Simulation summary

tetragonal MgLaScO4 (space group I4mm); SCAN; electron effective mass m*: 0.64 m₀
monoclinic Ge2In2STe4 (space group Cm), under an applied pressure of 2 GPa; r²SCAN; V/N: 27.6 Å^3/atom
monoclinic SnSi4Ge5 (space group Cm); PET-OMAD-S (machine-learned potential); formation energy per atom: 0.04 eV/atom
CrSe2 (space group P63/mmc); MACE-MPA-0 (machine-learned potential) (remark: doubtful: it includes the strain energy of another functional's geometry); energy difference ΔE with respect to the octahedral 1T phase: 42.17 meV atom⁻¹
Fe3Co3Si2 (space group R3m), +1% biaxial strain in the (0001) plane, other dimensions held; MACE-MPA-0 (machine-learned potential); strain energy: 3.703 meV atom⁻¹; ⟨σ∥⟩ (tension positive): 5.210 GPa
B2 RuAl; RPBE; elastic tensor component C44: 121.7 GPa; ν_VRH: 0.275; polycrystalline P-wave velocity: 6.593 km s⁻¹; vt (polycrystal): 3.674 km s⁻¹; ΘD (elastic): 508.1 K; vs experimental value: Poisson's ratio = 0.28 (polycrystal, experimental column of Table 8)
orthorhombic Fe2PtPd (space group Pmmm); r²SCAN; net magnetization: 1.74 μB per atom
trigonal Al3PAsSb (space group P3m1); PBE; lattice parameter along the a axis: 4.113 angstrom; lattice parameter c: 10.11 angstrom; density ρ: 3.460 g/cm3; avg. NN distance rNN: 2.473 angstrom; shortest Sb nearest-neighbour distance: 2.602 angstrom; longest Sb–neighbour distance in the first coordination sphere: 2.678 angstrom
rhombohedral Cd2SnGeO6 (space group R3), at the lattice parameters of Zn2SnGeO6; PBEsol; theoretical Eg^dir: 1.568 eV
Na2NbSbO6 (space group R-3), R-3 order with 100% unlike pairs; PBE; energy difference ΔE with respect to the R3 ordered configuration: 1.639 meV atom⁻¹
trigonal HfSnS3Se (space group P3m1), uniaxial strain ε = +2.4% along [1-100]; PBE; hole effective mass (harmonic mean over directions): 0.331 m₀
MgGeN2 (space group P3m1); PET-OMAD-S (machine-learned potential); V/N: 12.0 Å^3/atom